DFT results

* Ta<sub>2</sub>NbN<sub>3</sub> in #155, ε<sub>biax</sub> = +0.8% in the (10-10) plane: DFT-LDA lattice constant c 8.624 Å, density 12.95 g/cm³, mean distance to the nearest neighbour 2.209 Å, shortest distance from Nb to its first shell of neighbours 2.218 Å, longest distance from Nb to its first shell of neighbours 2.227 Å, strain normal to the (10-10) plane -0.463 %
* La<sub>2</sub>SSe<sub>2</sub> in #187, ε<sub>biax</sub> = -2.4% in the (10-10) plane: DFT (PBE) lattice constant c 9.211 Å, density 4.533 g/cm³, mean distance to the nearest neighbour 2.887 Å, shortest distance from S to its first shell of neighbours 2.675 Å, longest distance from S to its first shell of neighbours 2.684 Å, strain normal to the (10-10) plane 2.466 %
* SnSi<sub>6</sub>C<sub>7</sub> in #160, under uniaxial strain of -1.5% in the [11-20] direction: DFT (PBE) lattice constant c 54.69 Å, density 3.945 g/cm³, mean distance to the nearest neighbour 1.903 Å, shortest distance from C to its first shell of neighbours 1.848 Å, longest distance from C to its first shell of neighbours 2.052 Å, mean transverse strain 0.220 %
* CuPt-ordered InGaSb<sub>2</sub> in #160, ε<sub>biax</sub> = -1% in the (11-20) plane: DFT (PBEsol) lattice constant c 21.72 Å, density 5.702 g/cm³, mean distance to the nearest neighbour 2.677 Å, shortest distance from Sb to its first shell of neighbours 2.630 Å, longest distance from Sb to its first shell of neighbours 2.800 Å, strain normal to the (11-20) plane 0.720 %
* I-AuBr in #141, ε<sub>biax</sub> = -1.5% in the (001) plane: PBE+D3(BJ) (remark: doubtful) lattice constant c 9.248 Å, mean distance to the nearest neighbour 2.455 Å, shortest distance from Au to its first shell of neighbours 2.455 Å, longest distance from Au to its first shell of neighbours 2.455 Å [expt.: unstrained AuBr (I41/amd): a = 6.94, c = 9.252 Å (diffraction)]
* GaB<sub>4</sub>N<sub>5</sub> in #160, ε<sub>biax</sub> = -1% in the (10-10) plane: r2SCAN meta-GGA lattice constant c 32.95 Å, density 4.461 g/cm³, mean distance to the nearest neighbour 1.557 Å, shortest distance from N to its first shell of neighbours 1.495 Å, longest distance from N to its first shell of neighbours 1.645 Å, strain normal to the (10-10) plane 0.400 %
* MgZn<sub>5</sub>O<sub>6</sub> in #157, ε<sub>biax</sub> = +2% in the (10-10) plane: DFT (PBE) lattice constant c 5.382 Å, density 4.928 g/cm³, mean distance to the nearest neighbour 2.007 Å, shortest distance from O to its first shell of neighbours 1.997 Å, longest distance from O to its first shell of neighbours 2.031 Å, strain normal to the (10-10) plane -1.967 %
* ScPb2SbO6 in P4/mmm, +3.6% biaxial strain in the (100) plane: r2SCAN meta-GGA lattice constant c 4.219 Å, density 8.035 g/cm³, mean distance to the nearest neighbour 2.168 Å, shortest distance from Sc to its first shell of neighbours 2.110 Å, longest distance from Sc to its first shell of neighbours 2.123 Å, strain normal to the (100) plane -2.542 %
* Pt<sub>3</sub>Zn<sub>3</sub>Sn<sub>2</sub> in #25: DFT (PBEsol) (remark: doubtful) lattice constant c 5.822 Å, longest distance from Sn to its first shell of neighbours 3.322 Å
* AlBN<sub>2</sub> in #187: rVV10 (remark: doubtful) lattice constant c 7.034 Å
* Cs<sub>4</sub>MgAs<sub>2</sub>Cl<sub>12</sub> in #166, ε<sub>biax</sub> = -0.5% in the (10-10) plane: DFT (PBEsol) lattice constant c 35.35 Å, density 3.460 g/cm³, mean distance to the nearest neighbour 2.646 Å, shortest distance from As to its first shell of neighbours 2.324 Å, longest distance from As to its first shell of neighbours 2.324 Å, strain normal to the (10-10) plane 0.320 %
* TaNbRu6 in P4/mmm, +0.75% uniaxial strain along [100]: r2SCAN meta-GGA lattice constant c 7.703 Å, density 12.52 g/cm³, mean distance to the nearest neighbour 2.731 Å, shortest distance from Ru to its first shell of neighbours 2.730 Å, longest distance from Ru to its first shell of neighbours 2.753 Å, mean transverse strain -0.266 %
* InGa<sub>2</sub>AlSb<sub>4</sub> in #160, under uniaxial strain of -1% in the [11-20] direction: DFT (PBEsol) lattice constant c 43.27 Å, density 5.297 g/cm³, mean distance to the nearest neighbour 2.670 Å, shortest distance from Ga to its first shell of neighbours 2.649 Å, longest distance from Ga to its first shell of neighbours 2.680 Å, mean transverse strain 0.261 %
* alpha-GeTe in R3m: DFT (PBE) (remark: doubtful) lattice constant c 10.93 Å [expt.: c = 10.66 Å (trigonal)]
* n = 3 Ruddlesden–Popper Sr<sub>4</sub>Ti<sub>3</sub>O<sub>10</sub>, under uniaxial strain of -0.8% in the [100] direction: DFT (PBEsol) lattice constant c 28.09 Å, density 5.135 g/cm³, mean distance to the nearest neighbour 2.096 Å, shortest distance from O to its first shell of neighbours 1.931 Å, longest distance from O to its first shell of neighbours 1.987 Å, mean transverse strain 0.185 % [expt.: unstrained Sr4Ti3O10 (Ruddlesden-Popper, I4/mmm): a = 3.9, c = 28.1 Å]
* GaAlSb<sub>2</sub> in #156, ε<sub>biax</sub> = -1.5% in the (10-10) plane: DFT (PBEsol) lattice constant c 20.91 Å, density 4.996 g/cm³, mean distance to the nearest neighbour 2.629 Å, shortest distance from Ga to its first shell of neighbours 2.617 Å, longest distance from Ga to its first shell of neighbours 2.650 Å, strain normal to the (10-10) plane 1.014 %
* hexagonal PtSn: DFT (PBEsol) (remark: doubtful) lattice constant c 5.441 Å [expt.: a = 4.1, c = 5.42 Å (NiAs type)]
* PtPd<sub>2</sub>NiSi<sub>2</sub> in #115, ε<sub>biax</sub> = +1.5% in the (100) plane: DFT (PBEsol) lattice constant c 5.587 Å, density 9.862 g/cm³, mean distance to the nearest neighbour 2.397 Å, shortest distance from Pd to its first shell of neighbours 2.379 Å, longest distance from Pd to its first shell of neighbours 2.820 Å, strain normal to the (100) plane -1.917 %
* BaHfFe2Si2 in P4mm, +1.6% biaxial strain in the (100) plane: DFT (PBE) lattice constant c 7.981 Å, density 6.355 g/cm³, mean distance to the nearest neighbour 2.535 Å, shortest distance from Fe to its first shell of neighbours 2.306 Å, longest distance from Fe to its first shell of neighbours 2.814 Å, strain normal to the (100) plane -0.662 %
* wurtzite AlN in P63mc, -1% biaxial strain in the (10-10) plane: DFT (PBE) lattice constant c 4.966 Å, density 3.246 g/cm³, mean distance to the nearest neighbour 1.892 Å, shortest distance from Al to its first shell of neighbours 1.892 Å, longest distance from Al to its first shell of neighbours 1.903 Å, strain normal to the (10-10) plane 0.614 % [expt.: unstrained AlN (hcp, P63mc): a = 3.11, c = 4.975 Å; unstrained AlN (hexagonal, P63mc): density 3.26 g/cm³ (theoretical)]
* corundum-type V2O3 in R-3c, +2% uniaxial strain along [1-100]: DFT (PBE) lattice constant c 14.06 Å, density 5.015 g/cm³, mean distance to the nearest neighbour 1.973 Å, shortest distance from O to its first shell of neighbours 1.971 Å, longest distance from O to its first shell of neighbours 2.056 Å, mean transverse strain -0.622 % [expt.: unstrained V2O3 (corundum, R-3c): c = 14.002 Å (298 K), density 4.87 g/cm³ (given as specific gravity)]
* InAlO<sub>3</sub> in #155, ε<sub>biax</sub> = +1% in the (10-10) plane: DFT (PBEsol) lattice constant c 13.73 Å, density 5.907 g/cm³, mean distance to the nearest neighbour 1.973 Å, shortest distance from In to its first shell of neighbours 2.073 Å, longest distance from In to its first shell of neighbours 2.303 Å, strain normal to the (10-10) plane -0.807 %
* tetragonal BaO<sub>2</sub> in #139, ε<sub>biax</sub> = +1.6% in the (100) plane: DFT (PBEsol) (remark: doubtful) lattice constant c 6.861 Å [expt.: unstrained BaO2 (I4/mmm): a = 3.811, c = 6.822 Å (diffraction)]
* Ni<sub>3</sub>Pb<sub>2</sub>Se<sub>2</sub> shandite, ε<sub>biax</sub> = +1.5% in the (10-10) plane: DFT (PBEsol) lattice constant c 14.44 Å, density 9.613 g/cm³, mean distance to the nearest neighbour 2.440 Å, shortest distance from Ni to its first shell of neighbours 2.286 Å, longest distance from Ni to its first shell of neighbours 2.290 Å, strain normal to the (10-10) plane -1.619 % [expt.: unstrained Ni3Pb2Se2 (R-3m): a = 5.617, c = 14.286 Å]